DFT-r2SCAN predicts that Y2MnO4(AsO4) in I-4m2 has a shear modulus μ of 55 GPa and a tensile modulus of 146 GPa.
r²SCAN+rVV10 gives the (10-1) surface of Tb3As2S in C2/m a workfunction of 3.15 eV.
DFT-r2SCAN predicts that tetragonal Ba4SrO5 in I4/m, #87 has a ρ of 5.82 g/cm^3, an energy above the lowest-energy combination of other phases of 15 meV/atom and a cohesive energy per atom of 5.20 eV atom⁻¹.
TASK gives orthorhombic Zr3WN6 in Cmc2_1, #36 a calculated energy difference ΔEg between the smallest direct and fundamental band gaps in TASK of 0.29 eV.
r²SCAN+rVV10 predicts that Cu2Ga2TeS3 in C2 has a bulk modulus K of 79 GPa.
Boltzmann equation in PBEsol gives orthorhombic Zn2NCl in Pna2_1, #33 (temperature: 300) an average phonon linewidth-to-frequency ratio at 300 K from the Boltzmann transport equation with PBEsol of 10.80 %.
DFT-r2SCAN predicts that monoclinic Mg3SeS2 in Cc, #9 has a calculated band gap of 3.74 eV.
DFT-r2SCAN predicts that the rhombohedral KDyTe2(10-14) surface in R-3m, #166 (remark: 4f levels left out) has an ionization potential of 4.76 eV.
DD-r²SCANH with spin-orbit coupling predicts that 4H-GaSe has a calculated band gap of 2.22 eV. In experiments on GaSe (P63mc), the band gap is 3.5 eV (film, 1 layer, 77 K, scanning tunnelling spectroscopy).
DFT-r2SCAN predicts that antiperovskite Mg3SbN has a formation energy of -0.76 eV atom⁻¹.
DFT-r2SCAN predicts that monoclinic BaMgCoN2 in C2/m, #12 has a net spin moment of 0.00 μ_B/atom.
DFT-r2SCAN gives the tetragonal Zr4Zn2O(103) surface in P4/mmm, #123 a workfunction of 4.14 eV.
DFT-HSE06 predicts that wurtzite-derived ZnSiN2 has a calculated minimum direct band gap of 5.21 eV.
DFT-r2SCAN gives monoclinic CaCd2Se3 in Cc, #9 a ρ of 4.50 g/cm^3, an energy above the lowest-energy combination of other phases of 119 meV/atom and a cohesive energy per atom of 3.13 eV atom⁻¹.
DFT-r2SCAN predicts that CdZn4Se4S in I-4 has a ρ of 5.19 g/cm^3 and a cohesive energy per atom of 2.85 eV atom⁻¹.
DFT-r2SCAN gives tetragonal Li2PbGeO4 in I-42m, #121 a ρ of 6.14 g/cm^3, an energy above the lowest-energy combination of other phases of 35 meV/atom and a cohesive energy per atom of 4.53 eV atom⁻¹.